crystal & space group & case & measured & functional & remark & result \\
\hline
CdS5Zn4 & P3m1 & under biaxial strain of +2% in the (0001) plane & CdS5Zn4 (alloy, F-43m): band gap 3.25 eV (film, 190 nm, optical absorption) & HSE06@PBE & - & calculated smallest direct gap 2.543 eV \\
iron arsenic sulfide & P21/c & - & band gap 0.78 eV & HSE & - & calculated smallest direct gap 1.763 eV \\
Co8GeSi3 & Pm & +1.5% equibiaxial strain in (001), other strain components zero & - & MACE-MPA-0 (machine-learned potential) & - & energy relative to the unstrained cell 6.961 meV/atom; mean in-plane stress, positive in tension 6.516 GPa \\
BiIr2NbS8 & Pmn21 & +1% biaxial strain in the (001) plane & - & r²SCAN+D3(BJ) & - & longest distance from S to its first shell of neighbours 2.657 Å; strain normal to the (001) plane -0.944 % \\
Ga4TeSe2S & P3m1 & P3m1 order with 12% unlike pairs & - & r²SCAN+D4 & doubtful: it includes the strain energy of another functional's geometry & energy relative to the P3m1 order with 25% unlike pairs -0.364 meV/atom \\
AsCu3P & P-6m2 & 4 GPa & - & MACE-MPA-0 (machine-learned potential) & - & volume 17 Å³/atom \\
silicon carbide & P-6m2 & - & - & r²SCAN & - & density of states within about 0.2 eV of the Fermi level 0.258 states/eV per atom; mean Fermi velocity 11.47 10⁵ m/s; energy relative to the P3m1 structure 1478 meV/atom \\
Co2RhRu & Cmmm & under biaxial strain of -0.8% in the (001) plane & - & RPBE & - & magnetic moment 0.5 μB/atom \\